First-principles data

formula & symmetry & system & method & remark & result & measured \\
\hline
Nb6WZn & I4/mmm & - & PET-OMat-S (machine-learned potential) & - & C44 22.95 GPa; Hill-averaged Poisson ratio 0.416; vL (polycrystal) 4.694 km s⁻¹; polycrystalline transverse sound velocity 1.777 km s⁻¹; Debye temperature from elastic constants 230.5 K & - \\
Cs2GeP2 & Ibam & -2.4% biaxial strain in the (100) plane & r2SCAN & - & volume per atom 33.7 Å3/atom & - \\
CsYLuF7 & Amm2, #38 & lattice fixed to that of CsLuScF7 & r2SCAN & - & average nearest-neighbour interatomic distance 2.220 angstrom; average distance from the Y site to its 7 nearest neighbors 2.178 angstrom & - \\
MgSc2SiO6 & R3 & - & PBEsol & - & lowest optical phonon frequency at Γ (imaginary shown as negative) 224.8 1/cm; one-third of the trace of the high-frequency dielectric tensor 4.191; static refractive index n(0) averaged over directions 2.047; ne − no -0.061 & - \\
Cs3Na3P2 & R-3m & - & v2-sregTM & doubtful & directional harmonic mean hole mass ⟨1/mh*⟩⁻¹ 1.894 m0 & - \\
MoSi5C6 & P3m1 & - & MACE-MPA-0 (machine-learned potential) & - & VRH shear modulus G 129.2 GPa; Young's modulus E in the Hill approximation 319.3 GPa; C11 390.9 GPa; C12 110.3 GPa; C13 94.49 GPa; C33 431.4 GPa & - \\
B19 MoIr & Pmma & -1% biaxial strain in the (001) plane & MACE-MPA-0 (machine-learned potential) & - & lowest optical phonon frequency at Γ (imaginary shown as negative) 106.3 1/cm & - \\
kesterite CdAg2SnS4 & - & - & WC & - & average electron effective mass 0.09 m0 & - \\
Y4Hf3ZrSb4 & C2/m, #12 & - & PBEsol & - & formation energy -0.82 eV atom⁻¹ & - \\
Ti3Te & Pm-3m, #221 & - & optB88-vdW & doubtful: it includes the strain energy of another functional's geometry & formation energy -0.21 eV atom⁻¹ & - \\
ZnGePAs & R3m & at 2 GPa & r2SCAN+SOC & - & density of states within about 0.2 eV of the Fermi energy 0.041 states/eV per atom & - \\
GeO2 & Pna21 & - & PBEsol & without LO-TO splitting & maximum zone-center phonon frequency (no LO-TO splitting) 911 1/cm & GeO2 (rutile-type, P42/mnm): highest zone-centre phonon = 873 cm⁻¹ (300 K, micro-Raman spectroscopy) \\
RuGe2Al6 & P-62m, #189 & - & PET-OMat-S (machine-learned potential) & - & volume per atom 16.7 Å3/atom & - \\
ilmenite-type ZnGeO3 & R-3, #148 & +1.5% (11-20) biaxial strain & PET-OMat-S (machine-learned potential) & - & E_strained − E_unstrained 3.598 meV per atom; ⟨σ∥⟩ (tension positive) 3.093 GPa & - \\
RbMgAs3O6 & R3, #146 & - & PBEsol+D3 & - & formation energy -1.50 eV atom⁻¹ & - \\
CaWO4 & I41/a, #88 & under +0.75% shear between [001] and [110] & HSE06 & doubtful: the cell may not be fully relaxed & calculated lowest direct band-gap energy E_dir 5.705 eV & - \\